Calculated properties

Hf3ZrSe8 (space group Pmm2) by LAK -> theoretical smallest direct gap 0.735 eV
orthorhombic YTaO4 (yttrium tantalate) (space group Cmmm), in the unit cell of ScTaO4 by HSE06 -> theoretical smallest direct gap 4.204 eV [measured: unstrained YTaO4 (C2/c): band gap 5.0 eV (transmittance)]
trigonal MgCd2ZnS4 (space group P3m1), uniaxially strained by -1% along [1-100] by HSE06@PBE -> theoretical smallest direct gap 2.442 eV
TiSi3O8 (space group C2/m) by HSE06 -> theoretical smallest direct gap 3.493 eV